Computed values

Task: estimate the vdW-DF-C09 result for Al1 Mo1 Ni1 Ta1 in No. 216 (-0.75% strain applied along the [001] axis).
Answer: density of states within about 0.2 eV of the Fermi energy 0.482 states/eV per atom, avg. Fermi velocity v_F 2.384 10⁵ m/s, strain energy E_s 0.455 meV atom⁻¹ and applied uniaxial stress (σ > 0 for tension) -1.363 GPa

Task: estimate the r2SCAN+rVV10 result for Ga3 Pt4 Y2 Zn1 in No. 115 (remark: doubtful: it includes the strain energy of another functional's geometry).
Answer: heat of formation -1.02 eV per atom

Q: What does MVS give for europium hydride chloride in No. 129 (+0.5% strain applied along the [110] axis)?
A: The calculated bandgap energy is 0.59 eV.

Task: estimate the r2SCAN result for Li1 Lu1 Rh1 Sb1 in No. 216.
Answer: crystal density 9.693 g/cc, mean NN distance 2.828 Å, a-axis length 6.531 Å and avg. NN distance at the Lu site (8 neighbors) 2.828 Å

Task: estimate the r2SCAN+D3(BJ) result for CTe2 in P42/mnm (at 2 GPa).
Answer: a-axis length 6.540 Å, unit-cell parameter c 4.315 Å, crystal density 4.808 g/cc, mean NN distance 1.903 Å, minimum first-shell distance around C 1.903 Å and largest C–ligand distance in the first coordination shell 1.903 Å

Q: What does SevenNet-l3i5 (machine-learned potential) give for Bi1 Mo1 N3 in No. 40 (+1% strain applied along the [100] axis)?
A: The strain energy E_s is 0.691 meV atom⁻¹ and the applied uniaxial stress (σ > 0 for tension) is 1.377 GPa.

In the lab, unstrained Ta (Im-3m) shows a volume of 18.01 Å³/atom (diffraction).
Task: estimate the r2SCAN result for tantalum in No. 229 (-0.5% biaxial strain parallel to (111)).
Answer: volume 18.0 A^3/atom

Q: What does MACE-MPA-0 (machine-learned potential) give for Co4 Nb3 Ru5 in No. 47?
A: The compression modulus is 246 GPa.

Task: estimate the GW (G0W0 from LDA) result for W2S2SeTe in P3m1 (-3% biaxial strain in the (0001) plane, other dimensions held).
Answer: calculated bandgap energy 1.24 eV

Q: What does PBEsol give for Mn1 Ni5 Rh1 Ta1 in No. 47 (+1.6% strain along [010], no Poisson relaxation)?
A: The calculated bandgap energy is 0.00 eV.

Task: estimate the MACE-MPA-0 (machine-learned potential) result for Ba1 Bi2 S6 in No. 162.
Answer: elastic constant C11 17.01 GPa, elastic constant C12 51.04 GPa, elastic constant C13 17.27 GPa, elastic constant C33 22.00 GPa and elastic constant C44 -22.10 GPa

Q: What does r2SCAN give for Sb1 Ta8 in No. 139?
A: The crystal density is 15.73 g/cc, the mean NN distance is 2.850 Å, the a-axis length is 9.807 Å, the unit-cell parameter c is 3.444 Å and the avg. NN distance at the Sb site (14 neighbors) is 3.096 Å.